First-principles data

PBEsol predicts that a neutral Fe vacancy in BaFeSi3 [I4mm] (25-atom cell, from the pure elements) has a defect formation energy of 0.20 eV.
Experimentally, Ba2CdAs2 (Cmc21) has a volume of 32.18 Å³/atom (150 K, diffraction). PET-OMat-S (machine-learned potential) gives Ba2CdAs2 [No. 72] a volume of 33.7 Å³/atom.
PET-OMat-S (machine-learned potential) gives Zr2TiPd5 [No. 139] a volume of 17.2 Å³/atom.
SOGGA gives Pt4In [No. 74] (remark: doubtful: it includes the strain energy of another functional's geometry) an energy of formation of -0.22 eV/atom.
r2SCAN+D3(BJ) predicts that WS2 [No. 31] has a density of states within about 0.4 eV of the Fermi level of 0.273 states/eV per atom.
SevenNet-0+D3(BJ) (machine-learned potential) gives InBN2 [No. 122] an elastic constant C44 of 143.9 GPa, a Poisson's ratio (Hill average) of 0.293, a longitudinal speed of sound in a polycrystal of 7.229 km/s, a transverse speed of sound in a polycrystal of 3.909 km/s and an elastic Debye temperature of 611.4 K.
HSE06 predicts that CuNiZn2Ge [No. 10] has a calculated band gap of 0.00 eV.
HISS+SOC predicts that LaScP [I4/mmm] has a calculated band gap of 0.00 eV.
HSE06 gives Ag incorporated on the Pd sublattice (9-fold site) in Pd3S [No. 63] (site fraction 1/24) a density of states within about 0.4 eV of the Fermi level of 0.299 states/eV per atom.
r2SCAN predicts that Sr incorporated on the Ba sublattice in LiBaAs [No. 187] (site fraction 1/8) has a calculated widest gap near the Fermi level of 1.012 eV and a calculated gap between filled and empty levels of 1.012 eV.
DD-RSH-CAM predicts that RbGaPH [No. 156] has a calculated widest gap near the Fermi level of 2.939 eV and a calculated gap between filled and empty levels of 2.939 eV.
LDA predicts that the (11-20) surface plane of AuAg3In [No. 160] (5.9-Å-thick slab) (remark: doubtful: it includes the strain energy of another functional's geometry) has a surface energy of 1.21 J/m2.